Formula & System & expt. & Method & Volume per atom [Å³ per atom] \\
\hline
monoclinic BaCO3 & under an applied pressure of 4 GPa & BaCO3 (Pnma) at ambient pressure: volume = 15.19 Å³/atom (diffraction) & vdW-DF-cx & 13.3 \\